Q: What does PBEsol give for the indium aluminum phosphide InAlP2 (P-4m2, no. 115) (+2% uniaxial strain along [001], other dimensions held)?
A: The avg. NN distance rNN is 2.437 Å, the minimum first-shell coordination distance d_min of P is 2.402 Å and the first-shell P bond distance (max.) is 2.542 Å.

Q: What does r2SCAN+rVV10 give for Ga2Se2Te (R-3m, no. 166)?
A: The E_f is -0.41 eV per atom.

Q: What does rVV10 give for PbSiGe2 (P-4m2) (on the lattice of SnSiGe2) (remark: doubtful)?
A: The DOS within ~0.2 eV of EF is 0.103 states/eV per atom.

Task: estimate the PBE result for Ba2ZrSnO6 (P4/mmm).
Answer: electron band mass 0.39 m₀

Q: What does PBEsol give for WSeTe (P63mc, no. 186) (+1.5% biaxial strain in the (0001) plane)?
A: The calculated direct band gap is 1.202 eV.

Q: What does PBE+D3 give for the lead tin bromide PbSnBr6 (R3, no. 146)?
A: The average volume per atom is 34.7 Å^3/atom.

Q: What does rev-vdW-DF2 give for the calcium hafnium arsenide CaHfAs2 (R-3m, no. 166)?
A: The average volume per atom is 22.8 Å^3/atom.

Task: estimate the PW91 result for the tin germanide SnGe4 (R3m, no. 160) (remark: doubtful: it includes the strain energy of another functional's geometry).
Answer: E_f 0.04 eV per atom

Task: estimate the LDA result for SiGe (P3m1, no. 156).
Answer: elastic stiffness coefficient c33 194.0 GPa, elastic stiffness coefficient c44 43.46 GPa, polycrystalline Poisson's ratio ν (Hill average) 0.243, empirical Vickers hardness estimate 8.032 GPa, polycrystalline longitudinal sound velocity 6.256 km/s and shear sound speed (polycrystalline) 3.647 km/s

Q: What does r2SCAN+SOC give for Nb (Im-3m) (+1.5% biaxial strain in the (001) plane, other dimensions held)?
A: The DOS within ~0.2 eV of EF is 1.497 states/eV per atom, the mean Fermi speed is 5.600 10⁵ m/s, the total energy per atom referenced to zero strain is 9.303 meV per atom and the mean in-plane stress (negative in compression) is 5.244 GPa.

Task: estimate the MACE-MPA-0 (machine-learned potential) result for CeIr5 intermetallic (P6/mmm, no. 191) (at 10 GPa).
Answer: average volume per atom 17.1 Å^3/atom
In the lab, CeIr5 (P6/mmm) at ambient pressure shows a volume of 17.43 Å³/atom (diffraction).

Q: What does PBEsol give for the lithium cobalt gallium oxide LiCo2GaO4 (C2/m, no. 12) (+2% biaxial strain in the (001) plane)?
A: The average volume per atom is 9.6 Å^3/atom.

Task: estimate the PBE result for the palladium nickel silicide PdNiSi (F-43m, no. 216).
Answer: average volume per atom 14.6 Å^3/atom

Task: estimate the PET-OMat-S (machine-learned potential) result for Fe2CoNi intermetallic (P4/mmm, no. 123) (remark: doubtful: it relaxed to a cell whose proportions differ from the given one's by over 8%).
Answer: incompressibility 168 GPa

Q: What does PET-OMAD-S (machine-learned potential) give for ZnSnO3 (R3c) (-0.75% uniaxial strain along [0001])?
A: The average volume per atom is 11.2 Å^3/atom.

Task: estimate the optB88-vdW result for the vanadium molybdenum nitride VMo7N8 (P3m1, no. 156) (remark: doubtful: it includes the strain energy of another functional's geometry).
Answer: E_f -0.88 eV per atom

Q: What does r2SCAN give for the tantalum tungsten sulfide Ta4WS8 (P-3m1, no. 164) (remark: doubtful: it includes the strain energy of another functional's geometry)?
A: The E_f is -0.98 eV per atom.

Q: What does PBEsol give for HfNbSi2C4 (P3m1, no. 156) (+1.5% uniaxial strain along [0001])?
A: The cell length a is 3.254 Å, the length of lattice vector c is 22.11 Å, the density ρ is 6.155 g/cm^3, the avg. NN distance rNN is 1.961 Å, the minimum first-shell coordination distance d_min of Hf is 2.076 Å and the first-shell Hf bond distance (max.) is 2.295 Å.

Q: What does r2SCAN give for body-centered cubic W?
A: The average volume per atom is 16.0 Å^3/atom.
Experiment gives it a volume of 15.85 Å³/atom (298 K, diffraction).

Q: What does r2SCAN give for the thallium gallium aluminum phosphide TlGa3AlP5 (R3m, no. 160)?
A: The cell length a is 3.932 Å, the length of lattice vector c is 48.41 Å, the density ρ is 4.576 g/cm^3 and the avg. NN distance rNN is 2.378 Å.

Task: estimate the PET-OMAD-S+D3(BJ) (machine-learned potential) result for ZnSiN2 (P3m1).
Answer: incompressibility 191 GPa

Q: What does PBEsol+D3(BJ) give for GeSiO4 (P21212, no. 18) (+1.2% biaxial strain in the (100) plane)?
A: The calculated band gap Eg is 2.97 eV.

Q: What does PBE give for the zirconium titanium oxide ZrTi3O8 (C222, no. 21)?
A: The first-shell O bond distance (max.) is 2.126 Å.

Q: What does LDA give for V3Pb intermetallic (P63/mmc, no. 194) (-1% biaxial strain in the (0001) plane)?
A: The DOS within ~0.2 eV of EF is 1.434 states/eV per atom.